DFT results

[DFT (PBE)] Pb₂SSe (R-3m, #166), initial space group Cm: formation energy per atom = -0.55 eV atom⁻¹
[DFT-LDA] CdSnPCl (P3m1, #156): formation energy per atom = -0.19 eV atom⁻¹
[SevenNet-l3i5 (machine-learned potential)] Ca₂Si (Fm-3m, #225): formation energy per atom = -0.43 eV atom⁻¹ [observed: Ca2Si (Pnma): formation enthalpy -168 kJ/mol (powder, 298 K, Knudsen effusion mass spectrometry and microbalance)]
[PBE+D3(BJ)] WMoSSe3 (P3m1): formation energy per atom = -0.70 eV atom⁻¹
[PET-OMAD-S (machine-learned potential)] ZrSi₇C₈ (P3m1, #156): formation energy per atom = -0.16 eV atom⁻¹
[DFT (PBEsol)] PbGe₇ (P3m1, #156): formation energy per atom = 0.11 eV atom⁻¹
[PBEsol+D3(BJ)] Cu₂SnS₃ (Cc, #9) (remark: doubtful: it includes the strain energy of another functional's geometry): formation energy per atom = -0.42 eV atom⁻¹ [observed: formation enthalpy -264 kJ/mol (from its formation enthalpy from sulphides)]
[DFT (PBE)] ScYAlN3 (P3m1): formation energy per atom = -1.46 eV atom⁻¹
[MACE-MPA-0+D3(BJ) (machine-learned potential)] Pb2TiSnO6 (Amm2): formation energy per atom = -2.06 eV atom⁻¹
[PET-MAD-S 1.6 (machine-learned potential)] Cd2SnSe2Te (Imm2): formation energy per atom = -0.49 eV atom⁻¹
[SevenNet-0 (machine-learned potential)] V₄Co₃Ni₅Sn₄ (P-43m, #215): formation energy per atom = -0.14 eV atom⁻¹
[PBE+D3] Si₄C₃Ge (Amm2, #38) (remark: doubtful: it includes the strain energy of another functional's geometry): formation energy per atom = 0.19 eV atom⁻¹
[PBE+U] Ba₂ScMn₃O₇ (Pmmm, #47): formation energy per atom = -2.59 eV atom⁻¹
[DFT (PBEsol)] Au2SnTe3 (Imm2): formation energy per atom = -0.04 eV atom⁻¹
[r²SCAN+D3(BJ)] Sn2Si3C5 (Cm) (remark: doubtful: it includes the strain energy of another functional's geometry): formation energy per atom = 0.14 eV atom⁻¹
[DFT (PBEsol)] AgGaTe2 (R-3m): formation energy per atom = -0.13 eV atom⁻¹ [observed: AgGaTe2 (I-42d): formation enthalpy -119.6 kJ/mol (298 K, EMF)]